alpha-CsCl, at 3 GPa / DFT (PBEsol) / G_Hill: 17.81 GPa / VRH Young's modulus: 45.39 GPa / elastic stiffness coefficient c11: 54.55 GPa / elastic stiffness coefficient c12: 23.07 GPa / elastic stiffness coefficient c44: 19.33 GPa; vs observed: CsCl (CsCl type, Pm-3m) at ambient pressure: C12 = 8.82 GPa (single crystal, 298 K, adiabatic), C44 = 8.04 GPa (single crystal, 298 K); CsCl (Pm-3m) at ambient pressure: C11 = 36.706 GPa (300 K); CsCl (cubic, Pm-3m) at ambient pressure: shear modulus = 10 GPa (293 K, polycrystal average from single-crystal data), Young's modulus = 25 GPa (293 K, polycrystal average from single-crystal data)
tetragonal ordered Mg2Sn0.5Si0.5 in P4/mmm, no. 123 / PET-OMAD-S (machine-learned potential) / G_Hill: 29.10 GPa / VRH Young's modulus: 72.18 GPa / largest normal-mode wavenumber at the simulation cell's Brillouin-zone center: 293.4 cm⁻¹ / ΔE_mix vs. Fm-3m Mg2Si and Fm-3m Mg2Sn: 16.49 meV per atom / Poisson's ratio (Voigt–Reuss–Hill average): 0.240 / polycrystalline longitudinal sound velocity: 5.411 km/s
rhombohedral TlBiS2 in R-3m, no. 166, at 6 GPa / PET-OMAD-S (machine-learned potential) / G_Hill: 27.43 GPa / VRH Young's modulus: 73.16 GPa / elastic stiffness coefficient c11: 112.6 GPa / elastic stiffness coefficient c12: 43.58 GPa / elastic stiffness coefficient c13: 63.89 GPa / elastic stiffness coefficient c33: 91.43 GPa
antifluorite Li2Te / DFT (PBEsol) / G_Hill: 18.75 GPa / VRH Young's modulus: 45.83 GPa / elastic stiffness coefficient c11: 48.21 GPa / elastic stiffness coefficient c12: 17.15 GPa / elastic stiffness coefficient c44: 21.26 GPa / largest normal-mode wavenumber at the simulation cell's Brillouin-zone center: 399.1 cm⁻¹
cubic Cs2AgInBr6, using the Cs2AgBiBr6 cell parameters / DFT (r2SCAN) / G_Hill: 3.19 GPa / VRH Young's modulus: 8.99 GPa / elastic stiffness coefficient c11: 17.12 GPa / elastic stiffness coefficient c12: 16.28 GPa / elastic stiffness coefficient c44: 8.70 GPa
zircon-type YAsO4 / PET-OMAD-S (machine-learned potential) / G_Hill: 56.67 GPa / VRH Young's modulus: 148.8 GPa / elastic stiffness coefficient c11: 232.2 GPa / elastic stiffness coefficient c12: 44.13 GPa / elastic stiffness coefficient c13: 90.83 GPa / elastic stiffness coefficient c33: 307.7 GPa
tetragonal Ti2MoCN2 in I4mm, no. 107 / PET-OMat-S (machine-learned potential) / G_Hill: 144.2 GPa / VRH Young's modulus: 367.9 GPa / elastic stiffness coefficient c11: 489.1 GPa / elastic stiffness coefficient c12: 233.4 GPa / elastic stiffness coefficient c13: 136.4 GPa / elastic stiffness coefficient c33: 481.4 GPa
w-BN in P63mc, -2.4% biaxial strain in the (10-10) plane / DFT (PBEsol) / G_Hill: 417.8 GPa / VRH Young's modulus: 957.4 GPa / strain energy per atom: 23.37 meV per atom / avg. in-plane stress (+ = tension): -27.61 GPa / Poisson's ratio (Voigt–Reuss–Hill average): 0.146; vs observed: BN (cubic, F-43m): Poisson's ratio = 0.121 (298 K, isotropic aggregate average from single-crystal elastic constants); unstrained BN (cubic, F-43m): shear modulus = 405 GPa (polycrystal, 298 K, binderless sintered, grain size 2-12 um); unstrained BN (phase not stated): Young's modulus = 33.9 GPa (ceramic, 296 K, hot-pressed, perpendicular orientation)
MgO / DFT-LDA / G_Hill: 136.2 GPa / VRH Young's modulus: 323.5 GPa / elastic stiffness coefficient c11: 326.0 GPa / elastic stiffness coefficient c12: 95.72 GPa / elastic stiffness coefficient c44: 152.4 GPa; vs observed: shear modulus = 130 GPa (periclase, 298 K), Young's modulus = 320 GPa (cubic), C11 = 297 GPa (rocksalt, quoted experiment), C12 = 95.36 GPa, C44 = 160 GPa
tetragonal NbAs in I4_1md, no. 109 / DFT (PBEsol) / G_Hill: 95.48 GPa / VRH Young's modulus: 242.9 GPa / elastic stiffness coefficient c11: 291.4 GPa / elastic stiffness coefficient c12: 155.2 GPa / elastic stiffness coefficient c13: 122.5 GPa / elastic stiffness coefficient c33: 235.7 GPa
GaSb / DFT (PBE) / G_Hill: 27.74 GPa / VRH Young's modulus: 69.20 GPa / elastic stiffness coefficient c11: 72.61 GPa / elastic stiffness coefficient c12: 32.10 GPa / elastic stiffness coefficient c44: 34.25 GPa / Poisson's ratio (Voigt–Reuss–Hill average): 0.247; vs observed: shear modulus = 34.2 GPa (isotropic average of measured elastic constants), Young's modulus = 76 GPa (sphalerite), C11 = 88.4 GPa (at 298 K, from ultrasonic wave velocities), C12 = 40.4 GPa (ZnS type, single crystal, adiabatic), C44 = 43.2 GPa (ZnS type, single crystal, adiabatic), Poisson's ratio = 0.248 (isotropic average of measured elastic constants)
tetragonal CdZn2Se3 in I-4m2, no. 119 / DFT (PBEsol) / G_Hill: 22.96 GPa / VRH Young's modulus: 61.16 GPa / elastic stiffness coefficient c11: 96.99 GPa / elastic stiffness coefficient c12: 31.90 GPa / elastic stiffness coefficient c13: 51.31 GPa
cubic NaLiS in F-43m, no. 216 / PET-OMAD-S (machine-learned potential) / G_Hill: 11.57 GPa / VRH Young's modulus: 31.87 GPa / largest normal-mode wavenumber at the simulation cell's Brillouin-zone center: 350.7 cm⁻¹ / ΔE_mix vs. Fm-3m Li2S and Fm-3m Na2S: 74.32 meV per atom / Poisson's ratio (Voigt–Reuss–Hill average): 0.378 / polycrystalline longitudinal sound velocity: 5.766 km/s
rhombohedral KYO2 in R-3m, no. 166, using the KLaO2 cell parameters / DFT (PBEsol) / G_Hill: 36.51 GPa / VRH Young's modulus: 85.42 GPa / elastic stiffness coefficient c11: 123.7 GPa / elastic stiffness coefficient c12: 21.70 GPa / elastic stiffness coefficient c13: 6.63 GPa
tetragonal ordered Mg0.5Zn0.5Te in P-4m2, no. 115 / DFT (PBEsol) / G_Hill: 16.07 GPa / VRH Young's modulus: 42.89 GPa / largest normal-mode wavenumber at the simulation cell's Brillouin-zone center: 275.8 cm⁻¹ / ΔE_mix vs. F-43m ZnTe and F-43m MgTe: 18.89 meV per atom / Poisson's ratio (Voigt–Reuss–Hill average): 0.334 / polycrystalline longitudinal sound velocity: 3.712 km/s
TiMo2B6 in R-3m / PET-OMAD-S (machine-learned potential) / G_Hill: 175.5 GPa / VRH Young's modulus: 426.2 GPa / largest normal-mode wavenumber at the simulation cell's Brillouin-zone center: 874.5 cm⁻¹ / ΔE_mix vs. P6/mmm MoB2 and P6/mmm TiB2: -23.69 meV per atom / Poisson's ratio (Voigt–Reuss–Hill average): 0.214 / polycrystalline longitudinal sound velocity: 8.564 km/s
tetragonal GaBSb2 in P-4m2, no. 115 / PET-OMAD-S (machine-learned potential) / G_Hill: 38.17 GPa / VRH Young's modulus: 96.72 GPa / elastic stiffness coefficient c11: 125.2 GPa / elastic stiffness coefficient c12: 28.56 GPa / elastic stiffness coefficient c13: 50.79 GPa / elastic stiffness coefficient c33: 113.1 GPa
PtCu3 in Pm-3m / PET-OMAD-S (machine-learned potential) / G_Hill: 59.75 GPa / VRH Young's modulus: 161.8 GPa / elastic stiffness coefficient c11: 226.7 GPa / elastic stiffness coefficient c12: 163.6 GPa / elastic stiffness coefficient c44: 91.42 GPa / Poisson's ratio (Voigt–Reuss–Hill average): 0.354
cubic LiHgP in F-43m, no. 216 / PET-OMAD-S (machine-learned potential) / G_Hill: 31.07 GPa / VRH Young's modulus: 79.49 GPa / elastic stiffness coefficient c11: 92.57 GPa / elastic stiffness coefficient c12: 43.65 GPa / elastic stiffness coefficient c44: 36.47 GPa / Poisson's ratio (Voigt–Reuss–Hill average): 0.279
rock-salt SrS / MACE-MPA-0+D3(BJ) (machine-learned potential) / G_Hill: 35.47 GPa / VRH Young's modulus: 86.98 GPa / elastic stiffness coefficient c11: 123.3 GPa / elastic stiffness coefficient c12: 17.75 GPa / elastic stiffness coefficient c44: 27.06 GPa / Poisson's ratio (Voigt–Reuss–Hill average): 0.226
O3-NaScO2 in R-3m / PET-OMAD-S (machine-learned potential) / G_Hill: 72.60 GPa / VRH Young's modulus: 176.9 GPa / elastic stiffness coefficient c11: 268.2 GPa / elastic stiffness coefficient c12: 67.15 GPa / elastic stiffness coefficient c13: 33.89 GPa / elastic stiffness coefficient c33: 168.5 GPa